First-principles data

We ran DFT-PBEsol on monoclinic As3Ga2In4P3 (space group #8) and found that its theoretical band gap is 0.2 eV.

Experimentally, unstrained AgAlS2 (chalcopyrite, I-42d) has a band gap of 3.13 eV. When trigonal AgAlS2 (space group #156) (+2% uniaxial strain along [1-100]) is calculated with GW (G0W0 from PBE), the theoretical band gap is 2.8 eV.

We ran HSE06@PBE on monoclinic CO4Sn (space group #9) (+1% biaxial strain in the (001) plane) and found that its theoretical band gap is 4.1 eV.

When hexagonal Na2Te (space group #194) is calculated with HSE06@PBE, the theoretical band gap is 1.9 eV.

Experimentally, unstrained BN (hexagonal, P63/mmc) has a band gap of 6.4 eV (approximate). When orthorhombic BN (space group #42) (-2% uniaxial strain along [001]) is calculated with LDA (VWN), the theoretical band gap is 3.4 eV.

When cubic As4Mg3Y2 (space group #215) (+1.5% biaxial strain in the (001) plane, other dimensions held) is calculated with DFT-PBE, the theoretical band gap is 1.3 eV.

When trigonal C3Si2Ti (space group #156) is calculated with HSEsol, the theoretical band gap is 1.3 eV.

As measured, unstrained BP (F-43m) has a band gap of 2.1 eV. We ran DFT (r2SCAN) on wurtzite BP (+0.5% biaxial strain in the (0001) plane) and found that its theoretical band gap is 1.3 eV.

As measured, unstrained O3RuSr (Pnma) has a band gap of 0 eV (a metal, no gap). We ran DFT-PBE on tetragonal O3RuSr (space group #140) (+2% uniaxial strain along [110]) and found that its theoretical band gap is 0.0 eV.

Experiment gives O3SnSr (Pnma) a band gap of 3.9 eV (powder, 295 K, UV-Vis-NIR reflectance). When cubic perovskite O3SnSr is calculated with DFT (r2SCAN), the theoretical band gap is 2.1 eV.

We ran PBE+D3(BJ) on orthorhombic As2CdGa2 (space group #65) (at 4 GPa) and found that its theoretical band gap is 0.0 eV.

We ran DFT (r2SCAN) on monoclinic Ag5In4Sn (space group #8) (+1% biaxial strain in the (010) plane) and found that its theoretical band gap is 0.0 eV.

We ran HSE06@PBE on tetragonal AlGaSb2 (space group #115) and found that its theoretical band gap is 0.9 eV.

In experiments on unstrained CoNi2S4 (spinel, Fd-3m), the band gap is 0 eV (metallic, no gap). We ran DFT-PBEsol on spinel CoNi2S4 (space group #227) (+2.4% biaxial strain in the (001) plane, other dimensions held) and found that its theoretical band gap is 0.0 eV.

We ran PBE0 on trigonal SSe3W2 (space group #156) and found that its theoretical band gap is 1.9 eV.

In experiments on In0.5Ga0.5N (alloy, wurtzite, P63mc), the band gap is 1.75 eV (film, 295 K, optical absorption). When trigonal GaInN2 (space group #156) (+1.5% biaxial strain in the (11-20) plane) is calculated with PBE0, the theoretical band gap is 1.6 eV.

In experiments on unstrained NbP (non-centrosymmetric tetragonal, I41md), the band gap is 0 eV (metallic, no gap). We ran DFT (r2SCAN) on tetragonal NbP (space group #109) (+1.6% uniaxial strain along [110], other dimensions held) and found that its theoretical band gap is 0.0 eV.

When InAlAsSb (space group Pm) (+0.75% uniaxial strain along [100]) is calculated with PBE+D3(BJ), the theoretical band gap is 0.0 eV.

We ran DFT-PBEsol on monoclinic AlAsGa2InSb3 (space group #8) and found that its theoretical band gap is 0.0 eV.

When rhombohedral AgAuCl2 (space group #166) is calculated with DFT-PBE, the theoretical band gap is 0.0 eV.

When W3Mn3Pt2 (space group P-6m2) (+3% biaxial strain in the (11-20) plane) is calculated with DFT-PBEsol, the theoretical band gap is 0.0 eV.

When tetragonal CaPbTe2 (space group #123) (+2.4% biaxial strain in the (001) plane) is calculated with PBE0@PBE, the theoretical band gap is 2.1 eV.

We ran DFT (LDA) on GeSi2 (space group Cm) (-1% uniaxial strain along [010]) and found that its theoretical band gap is 0.3 eV.

In experiments on unstrained TiO2 (rutile, P42/mnm), the band gap is 3.0 eV. We ran GW (G0W0 from PBE) on rutile TiO2 (space group P42/mnm) (+4.5% uniaxial strain along [110], other dimensions held) and found that its theoretical band gap is 3.2 eV.

We ran DFT-PBE on Pb3CdSe4 (space group C2/m) (+1.5% biaxial strain in the (100) plane) and found that its theoretical band gap is 0.7 eV.

When trigonal Al2Sn (space group #164) is calculated with SCAN, the theoretical band gap is 0.0 eV.

Experimentally, unstrained Se (P3121) has a band gap of 1.74 eV. We ran r²SCAN+rVV10 on t-Se (+2% uniaxial strain along [0001]) (remark: doubtful: it relaxed to a cell whose proportions differ from the given one's by over 8%) and found that its theoretical band gap is 0.8 eV.

We ran DFT (r2SCAN) on LaLu5Al2O12 (space group Cm) and found that its theoretical band gap is 4.6 eV.

When trigonal Cl2KTl (space group #164) (on the lattice of KTlBr2) is calculated with PBE0@PBE, the theoretical band gap is 5.4 eV.

We ran LDA+SOC on ZrTiS4 (space group P-3m1) (-2.4% biaxial strain in the (0001) plane) and found that its theoretical band gap is 0.0 eV.

When cubic CoF6InK2 (space group #225) is calculated with DFT (LDA), the theoretical band gap is 0.0 eV.

In the lab, unstrained SSeZr (alloy, P-3m1) shows a band gap of 1.32 eV (optical absorption). We ran hybrid DFT (HSE06) on trigonal SSeZr (space group #156) (on the lattice of SnSSe) and found that its theoretical band gap is 1.3 eV.